Calculated properties

## zirconium disulfide, isolated sheet
GGA-PBEsol results
E_vac − E_VBM: 6.37 eV

## stannite copper cadmium tin selenide (space group I-42m), at a pressure of 1 GPa
GGA-PBEsol results
volume: 23.7 Å³/atom
measured: Cu2CdSnSe4 (I-42m) at ambient pressure: volume 24.26 Å³/atom (diffraction)

## Ge2As2Te5 (space group P-3m1), 0% unlike-species pairs, P-3m1 ordering
rVV10 results
theoretical bandgap energy: 0.00 eV

## cubic perovskite strontium stannate
GGA-PBE results
average electron effective mass: 0.19 mₑ

## C (space group Fd-3m), -0.5% biaxial strain in the (001) plane
GGA-PBE results
mass per unit volume: 3.528 g/cm3
mean nearest-neighbour distance: 1.543 Å
minimum distance from C to its nearest neighbors: 1.543 Å
distance from carbon to the furthest atom in its first coordination sphere: 1.543 Å
strain perpendicular to the (001) plane: 0.120 %
measured: unstrained C (diamond, Fd-3m): density 3.51 g/cm³ (type IIa)

## copper tantalum selenide (space group P-43m)
PET-OMAD-S (machine-learned potential) results
E_form: -0.48 eV atom⁻¹

## HfTeF2 (space group P4/mmm)
TPSS results
elastic constant C33: 255.5 GPa
elastic constant C44: 22.03 GPa
isotropic Poisson ratio (VRH): 0.295
longitudinal sound velocity v_l (polycrystalline): 4.760 km/s
polycrystalline shear wave velocity: 2.568 km/s
Debye temperature Θ_D from the average sound velocity: 297.3 K

## TiHfPb2O6 (space group P4/mmm)
revPBE results
volume: 13.7 Å³/atom

## O1-nickel dioxide (space group P-3m1)
PBE+D3(BJ) results
volume: 10.1 Å³/atom

## Zn2SSe (space group P3m1)
GGA-PBEsol results
theoretical lowest direct band-gap energy E_dir: 1.365 eV

## ReO3-type tungsten trioxide
GW (G₀W₀@PBE) results
theoretical lowest direct band-gap energy E_dir: 2.288 eV
measured: WO3 (P21/c): smallest direct gap 3.5 eV (direct optical gap, photoelectrochemical)

## Pb2TaTiO6 (space group Fm-3m)
GGA-PBE results
DOS at E_F: 0.281 states/eV per atom

## NiPtCoFe (space group Pmmm), under biaxial strain of +2% in the (001) plane
PET-OMat-S (machine-learned potential) results
volume: 12.6 Å³/atom

## Mn5Si3 (space group P63/mcm), -1.5% biaxial strain in the (0001) plane
GGA-PBEsol results
a: 6.562 Å
unit cell dimension c: 4.576 Å
mass per unit volume: 6.984 g/cm3
mean nearest-neighbour distance: 2.266 Å
minimum distance from Si to its nearest neighbors: 2.258 Å
distance from silicon to the furthest atom in its first coordination sphere: 2.672 Å
measured: unstrained Mn5Si3 (Mn5Si3 type, P63/mcm): a = 6.91, c = 4.814 Å; unstrained Mn5Si3 (hexagonal, P63/mcm): density 6.01 g/cm³

## GaS, sheet
r²SCAN results
E_vac − E_CBM: 3.70 eV

## Al5AgSe8 (space group F-43m), ε_biax = -4.5% in the (001) plane, all other strains zero
HSE06@PBE results
theoretical lowest direct band-gap energy E_dir: 1.690 eV

## Ca2TiTaO6 (space group P4/mmm), at 12 GPa
GGA-PBE results
density of states N(E) averaged over approximately E_F ± 0.2 eV: 0.196 states/eV per atom

## H4NF (space group P63mc), under biaxial strain of +0.5% in the (0001) plane
DFT-LDA results
strain perpendicular to the (0001) plane: -0.686 %

## TiHfSr2O6 (space group I4/m)
GGA-PBE results
volume: 13.1 Å³/atom

## Ge3Sn3N8 (space group P-6)
GGA-PBEsol results
average electron effective mass: 0.14 mₑ

## fcc indium
GGA-PBE results
density of states N(E) averaged over approximately E_F ± 0.2 eV: 0.458 states/eV per atom
mean Fermi velocity ⟨v_F⟩: 14.24 10⁵ m/s

## Ga4InP5 (space group R3m), at a pressure of 1.5 GPa
GGA-PBEsol results
a: 3.881 Å
unit cell dimension c: 47.74 Å
mass per unit volume: 4.388 g/cm3
mean nearest-neighbour distance: 2.354 Å
minimum distance from P to its nearest neighbors: 2.329 Å
distance from phosphorus to the furthest atom in its first coordination sphere: 2.520 Å

## CeB3C3 (space group R3m), under biaxial strain of -1.5% in the (0001) plane
GGA-PBEsol results
volume: 9.3 Å³/atom

## zinc-blende mercury selenide, ε_biax = +4.5% in the (001) plane, all other strains zero
GGA-PBEsol results
energy relative to the unstrained structure: 35.03 meV atom⁻¹
average in-plane normal stress (+ tensile, − compressive): 3.916 GPa

## Mo3WO12, isolated sheet, ε_yy = +2%, other strain components zero, y in-plane and ⊥ shortest lattice vector
r²SCAN results
uniaxial stress (tension positive): 4.067 N/m

## Ba2STe (space group R-3m), under biaxial strain of -1.5% in the (0001) plane
PBEsol+D3 results
theoretical lowest direct band-gap energy E_dir: 1.585 eV

## Ta8N5 (space group Cmmm)
GGA-PBE results
density of states N(E) averaged over approximately E_F ± 0.4 eV: 0.470 states/eV per atom

## InN (space group P-6m2)
rSCAN results
volume: 13.1 Å³/atom
measured: InN (P63mc): volume 15.39 Å³/atom (diffraction)

## chalcopyrite cadmium silicon arsenide, under biaxial strain of +1.5% in the (001) plane
WC results
energy relative to the unstrained structure: 2.665 meV atom⁻¹
average in-plane normal stress (+ tensile, − compressive): 1.184 GPa

## SnSi2O6 (space group C2), -1.6% biaxial strain in the (001) plane
GGA-PBEsol results
volume: 13.8 Å³/atom

## Tl2CoO4 (space group Cmcm)
PBE+U results
magnetic moment per atom: 0.43 μB/atom

## Nb2Ta3C5 (space group R-3m), +2% uniaxial deformation along [11-20]
PET-OMat-S (machine-learned potential) results
volume: 11.4 Å³/atom